DFT results

rhombohedral Lu1 N4 Pa3(0001) surface (space group R-3m); r2SCAN; E_surf 2.26 J m-2
triclinic CuWO4; r2SCAN; bulk modulus 118 GPa; vs measured: bulk modulus 139 GPa (triclinic cuproscheelite, high-pressure powder x-ray diffraction)
triclinic B2 N4 Nd1 Y1(0 1 0) surface (space group P1); r2SCAN; E_surf 1.59 J m-2
triclinic As1 Te3 (space group P-1); HSE06; calculated bandgap energy 0.42 eV
orthorhombic Ge1 La3 Te2 (space group Fddd); r²SCAN+rVV10; bulk modulus 59 GPa
tetragonal Al1 Li1 Mg1 P2 (space group P-4m2); r2SCAN; calculated density 2.12 g/cm3; cohesive energy 3.43 eV atom⁻¹
trigonal Ba2 Ni1 O6 Pt1 (space group P-3); r²SCAN+U; shear modulus 32 GPa; modulus of elasticity 85 GPa
tetragonal In2 Ni9 Pr1 (space group P4/mbm); r2SCAN; shear modulus 67 GPa; modulus of elasticity 174 GPa
orthorhombic Ca1 O2 Rb2 (space group Pbcn); r2SCAN; volume 22.2 Å³/atom
Sc2Mg2Zr4Nb2Al9 (space group P-6m2); r2SCAN; mean formation energy of a set of vacancies 1.92 eV
tetragonal As2 La1 O2 Pd2 Th1 (space group P4mm); r2SCAN; calculated bandgap energy 0.00 eV
tetragonal Fe2 Ru2 Ta3 (space group I4/mmm); r2SCAN; bulk modulus 237 GPa
triclinic O32 Si1 Ti15 (space group P1); r²SCAN+U; bulk modulus 198 GPa
orthorhombic Al2 As1 Sb1 (space group Pmn2_1); the study of doping limits (r²SCAN+rVV10, against HSE06's band edges); p-type pinning energy relative to the VBM -0.75 eV; n-type pinning energy below the CBM -0.03 eV
tetragonal Ge2 Ni11 Se4 (space group P4mm); r²SCAN+rVV10 (remark: the magnetic order is undecided); magnetic moment per atom 0.00 Bohr magnetons per atom
tetragonal Ac1 As2 Ni2(1 0 2) surface (space group I4/mmm), treated as non-magnetic; r2SCAN; E_surf 0.82 J m-2